First-principles data

DFT-r2SCAN run on cubic LaIr₂ (space group Fd3̄m) finished: volume = 19.1 Å³/atom; vs experiment: volume 18.92 Å³/atom (diffraction)